ordered Si0.5Ge0.5 (P21) by PBEsol -> a-axis lattice constant 5.786 Å, length of lattice vector b 6.779 Å, c 5.796 Å, ρ 4.413 g cm⁻³, average nearest-neighbour interatomic distance 2.408 Å, conventional unit cell angle β 90.10 degrees
PbBrI (R3m), +1.2% biaxial strain parallel to (0001) by rev-vdW-DF2 -> a-axis lattice constant 4.550 Å, c 19.79 Å, ρ 5.813 g cm⁻³, average nearest-neighbour interatomic distance 3.133 Å, minimum first-shell coordination distance d_min of Br 3.075 Å, longest Br–neighbour distance in the first coordination sphere 3.075 Å
MnFeAs (P-62m) by r2SCAN (remark: doubtful: it includes the strain energy of another functional's geometry) -> heat of formation -0.22 eV per atom
ordered Hf0.8Zr0.2N (Immm) by PBEsol -> average DOS within approximately ±0.2 eV of the Fermi level 0.283 states/eV per atom
Ti4SiGe3 (Cm) by MACE-MPA-0 (machine-learned potential) -> volume per atom 17.2 Å³ per atom
Hf2SiN4 (I-42d) by PET-OMAD-S+D3(BJ) (machine-learned potential) -> volume per atom 11.9 Å³ per atom
ZrTiO4 (Cmmm), -1.6% biaxial strain in the (100) plane by PBEsol -> a-axis lattice constant 6.692 Å, length of lattice vector b 6.599 Å, c 3.058 Å, ρ 4.994 g cm⁻³, average nearest-neighbour interatomic distance 1.977 Å, minimum first-shell coordination distance d_min of Ti 1.959 Å [expt.: unstrained ZrTiO4 (orthorhombic, Pbcn): density = 5.15 g/cm³ (theoretical density from unit cell)]
yttrium tantalate (C2/m) by LDA (remark: doubtful: it includes the strain energy of another functional's geometry) -> heat of formation -3.52 eV per atom [expt.: YTaO4 (M' monoclinic, P2/c): formation enthalpy = -2067 kJ/mol (powder, 298 K, oxide melt solution calorimetry with literature oxide enthalpies)]
CSi13 (R3) by PET-OMAD-S (machine-learned potential) (remark: without LO-TO splitting) -> highest phonon wavenumber at q = 0 (without LO–TO splitting) 671 1/cm
ordered Mg0.375Cd0.625O (Pm) by MACE-MPA-0 (machine-learned potential) -> heat of formation -1.73 eV per atom
Pb2SSe (P3m1) by PBE -> CBM effective mass 0.31 m_0
ordered Ge0.5Si0.5O2 (P-421m) by rigid-ion Morse (force field) -> volume per atom 8.9 Å³ per atom
berndtite (tin(IV) sulfide) (P-3m1) by PBE+D3 -> calculated electronic band gap 1.39 eV [expt.: band gap = 2.3 eV (hexagonal)]
TiNbSi4 (P21/m), on the lattice of TiVSi4 by r2SCAN -> average DOS within approximately ±0.4 eV of the Fermi level 0.351 states/eV per atom
PbSrHfNbO6 (F-43m), -1.5% equibiaxial strain in (001), other strain components zero by PBEsol -> average DOS within approximately ±0.2 eV of the Fermi level 0.320 states/eV per atom, strain energy E_s 9.587 meV/atom, mean in-plane stress σ_∥ (positive = tensile) -7.536 GPa
MgAg4Cd2Sn (R-3m), under uniaxial strain of -1% in the [0001] direction by PBE -> a-axis lattice constant 4.814 Å, c 23.80 Å, ρ 8.338 g cm⁻³, average nearest-neighbour interatomic distance 2.879 Å, minimum first-shell coordination distance d_min of Sn 2.982 Å, longest Sn–neighbour distance in the first coordination sphere 3.002 Å
orthorhombic nickel germanide, +3.38% shear, axes [001] and [010] by PBEsol+SOC (remark: doubtful: the k-mesh, or the interpolation on it, may be too coarse) -> average DOS within approximately ±0.2 eV of the Fermi level 0.317 states/eV per atom
β-magnesium dichloride (P-3m1) by rVV10 -> volume per atom 22.3 Å³ per atom [expt.: volume = 22.68 Å³/atom (diffraction)]
La2RuAlO6 (P4/mmm) by RPBE -> average DOS within approximately ±0.2 eV of the Fermi level 0.282 states/eV per atom
RhCu (Cmmm) by PBE -> volume per atom 13.4 Å³ per atom
iron(II) selenide (Cmme), +1.2% biaxial strain parallel to (001) by LDA -> magnetic moment 0.00 μ_B/atom
Mo2Nb2CN3 (I4/mmm), under 10 GPa by r2SCAN -> volume per atom 10.2 Å³ per atom
HfP2S6 (Fdd2), +1% equibiaxial strain in (001), other strain components zero by TPSS (remark: doubtful) -> CBM effective mass 1.73 m_0
PbMgSSe (P4/mmm) by PET-OMat-S (machine-learned potential) -> volume per atom 24.8 Å³ per atom
ordered In0.5Ga0.5P (Amm2) by MS2 (remark: doubtful: it includes the strain energy of another functional's geometry) -> energy relative to the Pmn21 ordering 9.009 meV/atom
AlB2N2P (P3m1) by LDA -> average DOS within approximately ±0.2 eV of the Fermi level 0.125 states/eV per atom
stishovite (SiO2) (P42/mnm) by PBEsol -> lowest zone-center optical phonon frequency (negative if imaginary) 216.7 1/cm, relative permittivity ε_r (electronic contribution, averaged over directions) 3.466, static refractive index n(0) averaged over directions 1.862, birefringence n_∥ − n_⊥ relative to the optic axis 0.045 [expt.: refractive index = 1.8 (stishovite, at 589 nm, mineral, anisotropic), size of the birefringence = 0.027 (stishovite, at 589 nm, uniaxial positive); SiO2 (phase not stated): electronic permittivity = 2.37]
β-gallium(II) sulfide (P63/mmc), +1.5% biaxial strain parallel to (0001) by GW (G₀W₀@PBE) -> calculated lowest direct bandgap 2.373 eV [expt.: unstrained GaS (P63/mmc): smallest direct gap = 2.92 eV (modulated reflectance at room temperature)]
HgSnS2 (P-6m2) by PBE (remark: doubtful: the gap is so narrow that the bands may be crossed or inverted) -> calculated lowest direct bandgap 0.075 eV
gallium(II) selenide, sheet, at the lattice parameters of GaS by PET-OMat-S+D3(BJ) (machine-learned potential) (remark: without LO-TO splitting) -> highest phonon wavenumber at q = 0 (without LO–TO splitting) 321 1/cm
TaMo (Cmmm) by PBE -> volume per atom 16.9 Å³ per atom
SrPbZrRuO6 (Pmmm) by SevenNet-0 (machine-learned potential) (remark: without LO-TO splitting) -> highest phonon wavenumber at q = 0 (without LO–TO splitting) 720 1/cm